Simulation summary

compound  space group  case  method  remark  result  experiment
pyrite-type NiS2  Pa-3  +1% biaxial strain in the (001) plane  DFT-PBEsol  -  volume 14.2 Å³/atom  unstrained NiS2 (Pa-3): volume 15.32 Å³/atom (295 K, diffraction)
FeNiP  No. 6  (010) in-plane biaxial strain of +1%  DFT-PBEsol  -  net magnetic moment 0.38 μB/atom  -
MoZrN2  No. 187  -  WC  -  density of states within about 0.2 eV of the Fermi level 0.510 states/eV per atom; mean Fermi velocity 2.594 10⁵ m/s  -
TiV2NbO8  No. 47  P = 20 GPa  SevenNet-0 (machine-learned potential)  -  volume 10.3 Å³/atom  -
zinc-blende gallium phosphide  No. 216  (001) in-plane biaxial strain of +2.4%  DFT-PBE  -  volume 21.4 Å³/atom  unstrained GaP (F-43m): volume 20.24 Å³/atom (diffraction)
Cs2RbCl3  No. 139  -  SevenNet-l3i5 (machine-learned potential)  without LO-TO splitting  highest zone-center phonon frequency 125 cm-1  -
ordered Sn0.25Si0.25Ge0.5  No. 156  (0001) in-plane biaxial strain of +0.75%  GFN1-xTB (tight binding)  -  volume 25.7 Å³/atom  -
Mg3Pb  No. 194  -  PET-OMat-S (machine-learned potential)  -  volume 24.1 Å³/atom  -